When monoclinic AgPbO₂ (C2/m, No. 12) is calculated with DFT-r2SCAN, the atomic volume is 17.9 A^3/atom.

When Pd4SiP (P4/mmm) is calculated with DFT-PBEsol, the atomic volume is 15.0 A^3/atom.

We ran r2SCAN+rVV10 on InTeBr (P21/c) and found that its atomic volume is 34.7 A^3/atom. Measurements on it find a volume of 34.31 Å³/atom (diffraction).

We ran DFT-r2SCAN on cubic MgIn₂Br₄ (Fd-3m, No. 227) and found that its atomic volume is 36.4 A^3/atom.

We ran DFT-r2SCAN on Sc2Rh5GeB2 (P4/mbm) and found that its atomic volume is 13.1 A^3/atom.

We ran DFT-PBE on orthorhombic indium telluride chloride (InTeCl) (Pmmn, No. 59) and found that its atomic volume is 33.9 A^3/atom.

When RbGaSe2 (C2/c) is calculated with DFT-r2SCAN, the atomic volume is 32.3 A^3/atom.

When hexagonal RaInSn₄ (P6/mmm, No. 191) is calculated with r2SCAN+rVV10, the atomic volume is 31.0 A^3/atom.

When orthorhombic Na₃(N₃)₂F (Immm, No. 71) is calculated with DFT-HSE06, the atomic volume is 13.5 A^3/atom.

When rhombohedral Ca₂MgTeO₆ (R-3, No. 148) is calculated with DFT-r2SCAN, the atomic volume is 11.7 A^3/atom.

We ran DFT-r2SCAN on rhombohedral TlZn(CN)₃ (R-3c, No. 167) and found that its atomic volume is 21.5 A^3/atom.

We ran DFT-HSE06 on triclinic K₂(ClF₄)(HF₂) (P-1, No. 2) and found that its atomic volume is 17.7 A^3/atom.

We ran DFT-r2SCAN on Li5H4F (R3m) and found that its atomic volume is 9.9 A^3/atom.

We ran DFT-HSE06 on wurtzite thallium phosphide and found that its atomic volume is 27.3 A^3/atom.

We ran DFT-PBEsol on rhombohedral La₃Pd₂Al₇ (R-3m, No. 166) and found that its atomic volume is 20.0 A^3/atom.

We ran DFT-r2SCAN on NaLi3(SO4)2 (P21) and found that its atomic volume is 12.6 A^3/atom.